[DFT (LDA)] cubic MgMnCr4Se8 (space group F-43m, no. 216): magnetic moment per atom = 1.21 μB per atom
[DFT-PBEsol] rhombohedral ZrHgTe2 (space group R-3m, no. 166): B0 = 28 GPa
[DFT (r2SCAN)] cubic TiIrAgGa (space group F-43m, no. 216): volume = 15.2 Å³ per atom
[DFT (r2SCAN)] rutile TiO2: volume = 10.4 Å³ per atom [observed: volume = 10.38 Å³/atom (diffraction)]